DFT results

CaSc<sub>2</sub>O<sub>4</sub> in #227 | r2SCAN+D3(BJ) | static dielectric constant κ: 15.8
TaAg2In in P4mm, on the lattice of ZrAg2In | DFT (r2SCAN) | calculated bandgap: 0.00 eV
MgCd3SeTe3 in R3m | DFT (r2SCAN) | cell volume per atom: 33.0 Å³ per atom
ScAlN<sub>2</sub> in #59 | r2SCAN+rVV10 (remark: doubtful: it includes the strain energy of another functional's geometry) | ΔH<sub>f</sub>: -1.83 eV/atom
Cs<sub>4</sub>Cu<sub>4</sub>TeSe<sub>3</sub> in #8 | hybrid DFT (HSE06) | ΔH<sub>f</sub>: -0.85 eV/atom
α-SeO<sub>2</sub> | MACE-MPA-0+D3(BJ) (machine-learned potential) | cell volume per atom: 14.8 Å³ per atom; vs measured: volume 14.75 Å³/atom (286 K, diffraction)
TaRhNi<sub>4</sub> in #216 | DFT (r2SCAN) | cell volume per atom: 11.9 Å³ per atom
Y<sub>2</sub>In<sub>2</sub>AlN<sub>5</sub> in #166 | DFT (LDA) | electron band mass: 0.38 m₀